In the lab, NaH3Se2O6 (P21/c) shows an optical gap of 4.9 eV (single crystal, 298 K, approximate value, optical absorption edge). monoclinic NaH3Se2O6 (P2_1/c, no. 14) (using the r²SCAN-relaxed structure) was studied in B3LYP, where its computed minimum direct energy gap equals 6.30 eV.
Experiment gives GdMnO3 (Pnma) a volume of 11.59 Å³/atom (diffraction). orthorhombic GdMnO3 (Pnma, no. 62) was studied in HSEsol, where its volume equals 11 Å^3/atom.
When LiTi2O4 (Fd-3m) is measured, a = 8.403 Å (normal spinel, powder x-ray diffraction). spinel LiTi2O4 (Fd-3m) was studied in rVV10, where its lattice constant a equals 8.457 Å.
Within rev-vdW-DF2, chalcocyanite (CuSO4) is found to have a computed bandgap energy of 0.4 eV.
tetragonal Fe2Ge3 (P-4c2, no. 116) was studied in PBE+D3, where its local spin moment on Fe equals 0.00 Bohr magnetons.
In the lab, FeTiO3 (R-3) shows an ordered moment of 4 μB (ilmenite, for Fe). Within optB88-vdW, ilmenite FeTiO3 is found to have a local spin moment on Fe of 3.35 Bohr magnetons.
Experiment gives Tl2Te3 (C2/c) a band gap of 0.7 eV. Within optB86b-vdW, monoclinic Tl2Te3 (Cc, no. 9) is found to have a computed bandgap energy of 0.3 eV.
Experiment gives LiCa3OsO6 (R-3c) a volume of 12.17 Å³/atom (290 K, diffraction). rhombohedral LiCa3OsO6 (R-3c, no. 167) was studied in HSEsol, where its volume equals 12 Å^3/atom.
In4Se3 (Pnnm) was studied in SCAN, where its formation enthalpy equals -0.5 eV atom⁻¹.
Experimentally, Cu3Au (Pm-3m) has a C11 of 190.7 GPa (fcc, single crystal, ordered) and a C12 of 138.3 GPa (single crystal). Experimentally, Cu3Au (fcc, Fm-3m) has a Young's modulus of 114.74 GPa (polycrystal). L12 Cu3Au (Pm-3m, no. 221) was studied in r2SCANh, where its shear modulus of a randomly oriented polycrystal equals 48.4 GPa, its isotropic Young's modulus equals 131 GPa, its Poisson's ratio of a randomly oriented polycrystal equals 0.359, its elastic stiffness c11 equals 190 GPa, its elastic stiffness c12 equals 139 GPa and its elastic stiffness c13 equals 139 GPa.
Measurements on PrAs (Fm-3m) find a = 6 Å (NaCl type (B1)). Within BEEF-vdW, rocksalt PrAs is found to have a lattice constant a of 6.110 Å.
Within HISS, monoclinic Ag2MoI4O14 (C2/c, no. 15) (using the r²SCAN-relaxed structure) is found to have a computed bandgap energy of 3.8 eV.
When Ga2Sn2S5 (orthorhombic) is measured, the band gap is 2.14 eV. Within r2SCAN+D4, orthorhombic Ga2Sn2S5 (Pna2_1, no. 33) is found to have a computed bandgap energy of 2.0 eV.
Within DFT (PBEsol), KInS2 (C2/c) is found to have a computed bandgap energy of 2.1 eV.
Within MS2, Cs2CuCl4 (Pnma) (remark: from a calculation that gave no moduli) is found to have an elastic stiffness c11 of 20.4 GPa, an elastic stiffness c12 of 6.5 GPa, an elastic stiffness c13 of 10.3 GPa, an elastic stiffness c33 of 20.9 GPa, an elastic stiffness c44 of -0.4 GPa and an elastic stiffness c66 of 3.3 GPa.
Experiment gives Pt2Si (I4/mmm) a formation enthalpy of -213.4 kJ/mol. Within B3LYP, tetragonal Pt2Si (I4/mmm, no. 139) is found to have a formation enthalpy of -0.7 eV atom⁻¹.
Within B3LYP, monoclinic LiSrBO3 (P2_1/c, no. 14) is found to have a formation enthalpy of -2.9 eV atom⁻¹.
Within r2SCANh, Cr5Ge3 (I4/mcm) is found to have a formation enthalpy of 0.0 eV atom⁻¹.
Experiment gives Ga2O3 (C2/m) an electronic permittivity of 3.57 (β). Within DFT-LDA, β-Ga2O3 (C2/m, no. 12) is found to have a high-frequency dielectric constant of 4.08.
When NaInO2 (R-3m) is measured, a = 3.235 Å (rhombohedral delafossite, hexagonal setting). Within vdW-DF3-opt2, NaInO2 (R-3m) is found to have a lattice constant a of 3.255 Å and a length of lattice vector c of 16.350 Å.
Experimentally, Be3Al2Si6O18 (P6/mcc) has a formation enthalpy of -9007 kJ/mol, or -3.2188 eV/atom (beryl, 298 K). hexagonal Be3Al2Si6O18 (P6/mcc, no. 192) was studied in rev-vdW-DF2, where its formation enthalpy equals -3.0 eV atom⁻¹.
Experiment gives SbSBr (Pnma) a volume of 26.75 Å³/atom (diffraction). orthorhombic SbSBr (Pnma, no. 62) was studied in LAK, where its volume equals 29 Å^3/atom.
Experimentally, LaNi12B6 (Cmc21) has a = 9.598, b = 7.414, c = 11.075 Å (diffraction, on the paper's own axes). Within HSEsol, orthorhombic LaNi12B6 (Cmc2_1, no. 36) is found to have a lattice constant a of 9.436 Å, a b of 7.280 Å and a length of lattice vector c of 10.895 Å.
Measurements on LaPO4 (P21/c) find a band gap of 8.7 eV. Within B3LYP, LaPO4 (P21/c) (on the r2SCAN structure) is found to have a computed bandgap energy of 7.7 eV.
When Tb4GaSbS9 (Aea2) is measured, the band gap is 2.44 eV (orthorhombic). Within r2SCANh, orthorhombic Tb4GaSbS9 (Aea2, no. 41) (remark: 4f levels left out) is found to have a computed bandgap energy of 3.2 eV.
In experiments on SrCu2O2 (I41/amd), a = 5.48, c = 9.82 Å. Within r2SCAN meta-GGA, SrCu2O2 (I41/amd) is found to have a lattice constant a of 5.460 Å and a length of lattice vector c of 9.815 Å.
orthorhombic MoPt (Pmma, no. 51) was studied in r2SCAN+rVV10, where its volume equals 15 Å^3/atom.
A15 Zr3Au was studied in optB86b-vdW, where its formation enthalpy equals -0.4 eV atom⁻¹.
Experiment gives CrSi2 (P6222) a band gap of 0.3 eV (approximate). Within SCAN, C40 CrSi2 (P6_222, no. 180) is found to have a computed bandgap energy of 0.6 eV.
Experimentally, CoSb3 (Im-3) has a = 9.039 Å. CoSb3 (Im-3) was studied in vdW-DF2, where its lattice constant a equals 9.467 Å.
Within DFT (PBE), La2O2Te (I4/mmm) is found to have a formation enthalpy of -3.0 eV atom⁻¹.
In the lab, NaF (Fm-3m) shows a shear modulus of 31 GPa (cubic, polycrystal, 293 K), a Young's modulus of 77 GPa (cubic, 293 K, polycrystal average from single-crystal data), a Poisson's ratio of 0.236 (isotropic average of measured elastic constants), a C11 of 97 GPa (NaCl type, single crystal, 300 K) and a C12 of 24.2 GPa (cubic, single crystal, 298 K). Within PBE+D3, villiaumite (NaF) is found to have a shear modulus of a randomly oriented polycrystal of 32.8 GPa, an isotropic Young's modulus of 80.8 GPa, a Poisson's ratio of a randomly oriented polycrystal of 0.232, an elastic stiffness c11 of 109 GPa, an elastic stiffness c12 of 20.8 GPa and an elastic stiffness c13 of 20.8 GPa.